DFT results

1. FeIrGa [P$\bar{6}$2m]: optPBE-vdW computed bandgap 0.00 eV
2. Mg$_2$ZnO$_3$ [Cmc2$_1$]: DFT-r2SCAN computed bandgap 3.18 eV
3. IrPt, slab model of the (001) surface, about 8 Å thick, with Rh for the outermost Ir: TM computed bandgap 0.00 eV
4. Ba$_4$Zn$_2$In [R$\bar{3}$m], (10$\bar{1}$1) facet, 9.8 Å film: DFT-r2SCAN computed bandgap 0.00 eV
5. TaNb$_2$Si$_2$ [P4/mbm], (100) facet, 13.4 Å film: DFT (LDA) computed bandgap 0.00 eV
6. TiMoSi [P-62m], (10-10) surface, 5.9 Å film: HSE12s computed bandgap 0.00 eV
7. Ta$_2$MoAl$_8$Ni [P3m1]: optB88-vdW computed bandgap 0.00 eV
8. RbAgF$_2$ [R$\bar{3}$m], (10$\bar{1}$0) facet, 11.8 Å film: DFT-PBEsol computed bandgap 0.99 eV
9. NbTeS [Cm]: SCAN+rVV10 computed bandgap 0.00 eV
10. Fr2Te3 [Cmc21], (110) surface, 13.9 Å film: DFT-PBEsol computed bandgap 0.72 eV
11. CsKZn$_2$P$_2$ [C2/m]: DFT-HSE06 computed bandgap 1.29 eV
12. CaMoO$_4$ [P2/c]: MS2 computed bandgap 3.16 eV [expt.: CaMoO4 (I41/a): band gap = 3.87 eV (powder, optical band gap)]